AgLaSe2 [Cc]; DFT (r2SCAN); Eg (r2SCAN, no SOC) 1.56 eV
TlCd2SbO6 [R3]; DFT (r2SCAN); Eg (r2SCAN, no SOC) 0.59 eV
2H-SnS2; DFT (r2SCAN); Eg (r2SCAN, no SOC) 1.75 eV [experimental value: band gap 2.25 eV (2H polytype, hexagonal layered, single crystal, 300 K, FTIR optical absorption)]
C2H8AgAsF6N2 [Pnma]; DFT (r2SCAN); Eg (r2SCAN, no SOC) 2.98 eV
TcNa2H9 [P-62m]; DFT (r2SCAN); Eg (r2SCAN, no SOC) 4.90 eV
Ba3PN [P63/mmc]; DFT (r2SCAN); Eg (r2SCAN, no SOC) 1.08 eV
SrB2C2 [I4/mcm]; DFT (r2SCAN); Eg (r2SCAN, no SOC) 0.56 eV
BiCa3Te [Cmce]; DFT (r2SCAN); Eg (r2SCAN, no SOC) 0.36 eV
B-type AlP3O9 [P21/c]; DFT (r2SCAN); Eg (r2SCAN, no SOC) 6.80 eV
TlHP2O6 [P-1]; DFT (r2SCAN); Eg (r2SCAN, no SOC) 4.82 eV
CsNaGe2 [P21/c]; DFT (r2SCAN); Eg (r2SCAN, no SOC) 1.38 eV
ZnP4O11 [P-1]; DFT (r2SCAN); Eg (r2SCAN, no SOC) 5.53 eV
FeMg2SrH8 [P-3m1]; DFT (r2SCAN); Eg (r2SCAN, no SOC) 2.25 eV
CsSr2Br5 [Immm]; DFT (r2SCAN); Eg (r2SCAN, no SOC) 4.61 eV
MgK2Br3F [Immm]; DFT (r2SCAN); Eg (r2SCAN, no SOC) 4.85 eV
LiAgPdF6 [P-31c]; DFT (r2SCAN); Eg (r2SCAN, no SOC) 1.14 eV
FrSeH [I4/m]; DFT (r2SCAN); Eg (r2SCAN, no SOC) 3.35 eV
C22H17P [P21]; DFT (r2SCAN); Eg (r2SCAN, no SOC) 1.97 eV
Na2PdSe2O6 [C2/m]; DFT (r2SCAN); Eg (r2SCAN, no SOC) 1.94 eV
La3BSe6 [Cmc21]; DFT (r2SCAN); Eg (r2SCAN, no SOC) 1.84 eV
Rb2S5 [P212121]; DFT (r2SCAN); Eg (r2SCAN, no SOC) 1.98 eV
BaAgRhF6 [P312]; DFT (r2SCAN); Eg (r2SCAN, no SOC) 2.59 eV
CaTaAsO6 [P-31c]; DFT (r2SCAN); Eg (r2SCAN, no SOC) 3.42 eV
ZnSiAsP [Cc]; DFT (r2SCAN); Eg (r2SCAN, no SOC) 1.42 eV
YKP2Se6 [P212121]; DFT (r2SCAN); Eg (r2SCAN, no SOC) 2.27 eV
C-type Y2O3; DFT (r2SCAN); Eg (r2SCAN, no SOC) 4.67 eV [experimental value: band gap 5.6 eV (approximate value)]
Re3S4Cl [P21/c]; DFT (r2SCAN); Eg (r2SCAN, no SOC) 1.92 eV
RbCsHCl [R3m]; DFT (r2SCAN); Eg (r2SCAN, no SOC) 3.68 eV
CuYFr2Cl6 [Fm-3m]; DFT (r2SCAN); Eg (r2SCAN, no SOC) 2.88 eV
InY2SbO7 [Imma]; DFT (r2SCAN); Eg (r2SCAN, no SOC) 3.08 eV [experimental value: InY2SbO7 (pyrochlore, Fd-3m): optical gap 2.62 eV]
C7H13N3O3 [P21]; DFT (r2SCAN); Eg (r2SCAN, no SOC) 5.11 eV
Bi2GeO5 [Pnma]; DFT (r2SCAN); Eg (r2SCAN, no SOC) 2.87 eV [experimental value: Bi2GeO5 (orthorhombic, Cmc21): optical gap 3.35 eV (powder, nanostructure, from absorption edge near 370 nm, nanosheet microflowers, UV-vis diffuse reflectance)]